Computed values

| crystal | symmetry | system | functional | remark | result | lab value |
|---|---|---|---|---|---|---|
| HgS | R3m | - | HSE | - | average volume per atom 26.1 A^3/atom | HgS (F-43m): volume 25.05 Å³/atom (diffraction) |
| I | P2/c | under biaxial strain of +2% in the (001) plane, other dimensions fixed | rVV10 | - | average nearest-neighbour interatomic distance 3.009 Å; shortest I–neighbor distance in the first coordination shell 3.009 Å; distance from I to its farthest first-shell neighbor 3.009 Å | - |
| ScAs3Se6 | R3m | - | r2SCAN+D3(BJ) | - | wavenumber of the lowest-lying optical phonon at the Brillouin zone centre (negative if imaginary) 12.29 cm^-1 | - |
| alpha-GeTe | R3m | (10-10) plane strained biaxially by -1.6% | PET-OMAD-S (machine-learned potential) | - | average volume per atom 25.6 A^3/atom | unstrained GeTe (Fm-3m): volume 27.27 Å³/atom (diffraction) |
| CsKRb2Mg4P4 | I4mm | - | evGW@r2SCAN | - | computed band-gap energy 2.92 eV | - |
| TiSiO4 | Pnc2 | - | SevenNet-0+D3(BJ) (machine-learned potential) | - | formation enthalpy -2.87 eV atom⁻¹ | - |
| ScSbO4 | P21/c | - | r²SCAN | - | formation enthalpy -2.56 eV atom⁻¹ | - |
| calcium gold selenide CaAu2Se2 | P-3m1 | - | MACE-MPA-0 (machine-learned potential) | - | wavenumber of the lowest-lying optical phonon at the Brillouin zone centre (negative if imaginary) 27.12 cm^-1 | - |
| AuSiAs | R3m | - | HSE | doubtful: it includes the strain energy of another functional's geometry | formation enthalpy -0.11 eV atom⁻¹ | - |
| Mg2Si | Fm-3m | +2% biaxial strain in the (001) plane, other dimensions held | HSE | - | average nearest-neighbour interatomic distance 2.777 Å; shortest Mg–neighbor distance in the first coordination shell 2.777 Å; distance from Mg to its farthest first-shell neighbor 2.777 Å | - |
| NbMo5PtCu | Pmm2 | - | GGA-PBEsol | - | wavenumber of the lowest-lying optical phonon at the Brillouin zone centre (negative if imaginary) 79.20 cm^-1 | - |
| InSbNAs | R3m | in the InGaNAs lattice | r²SCAN | - | density of states within about 0.2 eV of the Fermi energy 0.318 states/eV per atom | - |
| Sr2LaNbO6 | C2/m | - | r²SCAN | doubtful | electron effective mass m* 0.93 m₀ | - |
| Al4CO4 | Cmc21 | - | r²SCAN | - | lattice parameter a 5.738 Å; unit cell dimension b 8.538 Å; lattice parameter c 9.095 Å; density 2.742 g cm⁻³; average nearest-neighbour interatomic distance 1.799 Å; avg. distance from Al to its 4 NNs 1.837 Å | a = 5.76, b = 8.537, c = 9.121 Å (diffraction, on the paper's own axes) |
| Ba-Ni-Li compound Ba2NiLi | R3m | - | r2SCAN+rVV10 | - | average volume per atom 36.2 A^3/atom | - |
| calcium lanthanum niobium oxide CaLaNb2O6 | R32 | - | HSE | - | computed band-gap energy 0.00 eV | - |
| NaAgSeTe2 | C2/c | - | r²SCAN | - | average volume per atom 30.4 A^3/atom | - |
| barium calcium tantalum oxide Ba2CaTa2O8 | R-3m | - | GGA-PBEsol | - | average volume per atom 16.4 A^3/atom | - |
| rhombohedral perovskite KNbO3 | - | uniaxial [11-20] strain of +1.5% | HSE | - | computed band-gap energy 3.48 eV | - |
| IrCu3 | Pm-3m | - | r2SCAN+rVV10 | doubtful | density of states within about 0.2 eV of the Fermi energy 0.685 states/eV per atom | - |
| Mg6SeTe5 | R3 | - | PBE0 | - | computed band-gap energy 3.83 eV | - |
| PbGe2Te3 | Cm | (001) plane strained biaxially by +1% | SevenNet-0 (machine-learned potential) | doubtful: it relaxed to a cell whose proportions differ from the given one's by over 8% | average volume per atom 31.1 A^3/atom | - |
| magnesium tantalum nitride Mg3TaN3 | Cmcm | (100) plane strained biaxially by -2% | GGA-PBEsol | without LO-TO splitting | ω_max(Γ) 842 cm^-1 | - |
| HfTiSi2O8 | C222 | uniaxial [010] strain of -1.5% | GGA-PBEsol | - | strain energy per atom 1.630 meV per atom; uniaxial normal stress (compression negative) -3.251 GPa | - |
| ordered AlP0.8As0.2 | I-4 | - | PET-OMat-S (machine-learned potential) | - | Hill shear modulus 45.46 GPa; E_Hill 114.6 GPa; elastic stiffness constant C11 131.2 GPa; elastic stiffness constant C12 49.06 GPa; elastic stiffness constant C13 58.63 GPa; elastic stiffness constant C33 121.4 GPa | - |
| GePb2Si2C4Sn | P1 | uniaxial [001] strain of -0.5% | HSE | - | lattice parameter a 5.092 Å; unit cell dimension b 6.038 Å; lattice parameter c 6.154 Å; density 7.400 g cm⁻³; average nearest-neighbour interatomic distance 2.046 Å; shortest Sn–neighbor distance in the first coordination shell 2.188 Å | - |
| barium hafnium sulfide BaHfS3 | R-3c | - | MACE-MPA-0 (machine-learned potential) | - | average volume per atom 24.8 A^3/atom | - |
| Y2S2Se | Immm | - | DFT-LDA | doubtful | hole effective mass (harmonic mean over directions) 0.605 m₀ | - |
| TiMoCN | Pmm2 | - | TM | - | formation enthalpy -0.62 eV atom⁻¹ | - |
| In2Al2PAs3 | R3m | +2.25% shear strain between [1-100] and [11-20] | HSE | - | computed direct band gap 1.420 eV; strain energy per atom 1.623 meV per atom; stress in shear 0.926 GPa | - |
| Hf-Au-Ga compound HfAuGa | F-43m | - | r²SCAN | - | hole effective mass (harmonic mean over directions) 0.680 m₀ | - |
| TiW2Al2 | P4/mbm | - | HSE | - | average volume per atom 15.3 A^3/atom | - |